Formula & Symmetry & System & Method & Remark & Result & experimental value \\
\hline
CsPbBr$_{2}$Cl & P4/mmm, #123 & +1.6% (100) biaxial strain & WC & - & directional harmonic mean hole mass ⟨1/m$_{h}$*⟩⁻¹ 0.164 m_e; strain-induced change in total energy 3.776 meV per atom; mean in-plane stress σ$_{∥}$ (positive = tensile) 0.918 GPa & - \\
Cu6SeS5 & Cm & -2.4% biaxial strain in the (010) plane & DFT (PBEsol) & - & average volume per atom 16.2 Å³ per atom & - \\
HfSiO4 & Ima2 & - & HSE06@PBE & - & computed E$_{g}$ 6.11 eV & HfSiO4 (amorphous): band gap = 6.0 eV \\
rhombohedral GeSe & - & - & AM05 & - & average volume per atom 22.1 Å³ per atom & GeSe (Pnma): volume = 22.57 Å³/atom (diffraction) \\
RuFe$_{2}$Pd intermetallic & P4/mmm, #123 & -2.4% (001) biaxial strain & DFT (PBE) & doubtful & lattice parameter a 2.976 Å; c lattice constant 6.088 Å; crystal density 9.832 g/cm^3; mean nearest-neighbor separation 2.579 Å; minimum distance from Fe to its nearest neighbors 2.561 Å; longest Fe bond length in the first coordination shell 3.169 Å & - \\
Co$_{2}$NiCu intermetallic & R3m, #160 & - & EAM (force field) & without LO-TO splitting & ω$_{max}$(Γ) 311 cm-1 & - \\
ZrNCl & - & sheet, -1.5% uniaxial strain in its plane, at right angles to a shortest lattice vector & DFT-LDA & - & EA 5.03 eV & - \\
NiCuIn & P3m1 & - & DFT (PBE) & - & DOS within ~0.2 eV of E$_{F}$ 0.512 states/eV per atom; mean Fermi speed 5.713 10⁵ m/s & - \\
ZnB4In & Pmmm & - & DFT (PBEsol) & - & DOS within ~0.2 eV of E$_{F}$ 0.147 states/eV per atom & - \\
HfSnSSe3 & P3m1 & at 1.5 GPa & DFT-LDA & - & average volume per atom 22.3 Å³ per atom & - \\
ruthenium sulfide RuS$_{2}$ & Pa-3, #205 & using the RuSe$_{2}$ cell parameters & DFT (PBEsol) & - & lowest zone-centre optic mode frequency (negative when imaginary) 132.0 cm-1 & - \\
Tl$_{3}$AsS$_{3}$ & R3m, #160 & - & GW (G₀W₀@PBE) & - & computed lowest direct bandgap 1.299 eV & - \\
GeC & P6$_{3}$/mmc, #194 & - & rSCAN & - & computed E$_{g}$ 0.58 eV & - \\
TiMoN2 & P3m1 & -3% biaxial strain in the (10-10) plane & SCAN & - & DOS within ~0.4 eV of E$_{F}$ 0.391 states/eV per atom & - \\
lanthanum bismuth aluminum oxide LaBiAl$_{2}$O$_{6}$ & P4$_{2}$/mcm, #132 & - & DFT (PBEsol) & - & ΔE$_{f}$ -2.82 eV/atom & - \\
Na2Te & Fm-3m & +1.6% uniaxial strain along [111] & MACE-MPA-0+D3(BJ) (machine-learned potential) & - & strain-induced change in total energy 0.799 meV per atom; σ$_{uniaxial}$ (tensile > 0) 0.527 GPa & - \\
CdHg$_{2}$SeTe$_{2}$ & P3m1, #156 & - & DFT (PBEsol) & - & modulus of rigidity (Hill average) 13.76 GPa; Young's modulus E in the Hill approximation 37.38 GPa; C$_{11}$ 66.85 GPa; C$_{12}$ 34.58 GPa; C$_{13}$ 30.44 GPa; C$_{33}$ 71.52 GPa & - \\
Cd$_{3}$Hg$_{3}$SeTe$_{5}$ & Cm, #8 & - & PET-OMat-S (machine-learned potential) & without LO-TO splitting & ω$_{max}$(Γ) 148 cm-1 & - \\
W3MoS8 & Imm2 & -3% uniaxial strain along [100], other dimensions held & optB88-vdW & doubtful & conduction-band effective mass 0.57 m_e & - \\
FeMn3 & Pm-3m & - & DFT (PBE) & doubtful & C$_{44}$ 197.2 GPa; ν$_{H}$ 0.281; longitudinal sound velocity v$_{l}$ (polycrystalline) 7.438 km s⁻¹; shear sound speed (polycrystalline) 4.107 km s⁻¹; Θ$_{D}$ (elastic) 620.5 K & - \\
Sr$_{2}$Cd$_{4}$TlIn intermetallic & R-3m, #166 & - & WC & - & DOS within ~0.2 eV of E$_{F}$ 0.397 states/eV per atom & - \\
ordered Zr$_{0.25}$Ti$_{0.75}$Si$_{0.5}$Ge$_{0.5}$ & Pm, #6 & - & DFT (PBEsol) & - & lattice parameter a 5.129 Å; b-axis length 3.656 Å; c lattice constant 7.203 Å; crystal density 5.731 g/cm^3; mean nearest-neighbor separation 2.527 Å; conventional-cell β 110.6 deg & - \\
Ge7C & P3m1 & - & PET-OMAD-S (machine-learned potential) & - & bulk modulus B$_{0}$ 75 GPa & - \\
SnSi$_{5}$C$_{6}$ & C2, #5 & external pressure of 15 GPa & DFT (PBE) & - & conduction-band effective mass 0.29 m_e & - \\
beta-cristobalite SiO$_{2}$ & Fd-3m, #227 & external pressure of 1.5 GPa & DFT (PBEsol) & - & computed lowest direct bandgap 5.521 eV & SiO2 (P42/mnm) at ambient pressure: optical gap = 8.75 eV (single crystal, 290 K, optical absorption threshold) \\
ordered Sn$_{1.5}$Ge$_{0.5}$SiN$_{4}$ & Pm, #6 & -1.2% (001) biaxial strain & MACE-MPA-0 (machine-learned potential) & - & average volume per atom 13.6 Å³ per atom & - \\
platinum palladium germanide PtPdGe$_{2}$ & Pmc2$_{1}$, #26 & - & r2SCAN meta-GGA & - & crystal density 11.37 g/cm^3; mean nearest-neighbor separation 2.489 Å; lattice parameter a 3.650 Å; b-axis length 6.203 Å; c lattice constant 5.762 Å; ⟨d$_{NN}$⟩ (Pt site, 10-fold coordination) 2.748 Å & - \\
Cu$_{2}$PbGeS$_{4}$ & I-4, #82 & +2.4% (001) biaxial strain, out-of-plane dimension fixed & DFT (PBEsol) & - & directional harmonic mean hole mass ⟨1/m$_{h}$*⟩⁻¹ 0.847 m_e; strain-induced change in total energy 10.14 meV per atom; mean in-plane stress σ$_{∥}$ (positive = tensile) 3.024 GPa & - \\
Sn$_{2}$HgSeTe$_{2}$ & P-3m1, #164 & - & revPBE & - & DOS within ~0.2 eV of E$_{F}$ 0.361 states/eV per atom & - \\
Na$_{2}$H$_{2}$OS & Pm, #6 & - & DFT-LDA & - & average volume per atom 12.9 Å³ per atom & - \\
hexagonal close-packed Rb & - & - & DFT (PBE) & - & C$_{33}$ 5.19 GPa; C$_{44}$ 0.80 GPa & - \\
Hf2ZrS4Se2 & - & sheet, +0.8% uniaxial strain along a shortest lattice vector & HSE06@PBE & - & computed E$_{g}$ 1.92 eV & - \\